{"compound": "orthorhombic CsAlSiO4", "space_group": "Pna2_1", "method": "r2SCAN0", "volume [Å³/atom]": 16.2, "observed": "volume = 16.22 Å³/atom (diffraction)"}
{"compound": "monoclinic NaSbS2", "space_group": "C2/c", "method": "DFT-PBE", "volume [Å³/atom]": 24.8, "observed": "NaSbS2 (P-1): volume = 23.95 Å³/atom (diffraction)"}
{"compound": "Cs2Nb3Tc3S6", "space_group": "Pm", "method": "r2SCAN+rVV10", "volume [Å³/atom]": 23.7}
{"compound": "orthorhombic TiW2B4", "space_group": "Immm", "system": "NM calculation", "method": "DFT-PBE", "volume [Å³/atom]": 9.6}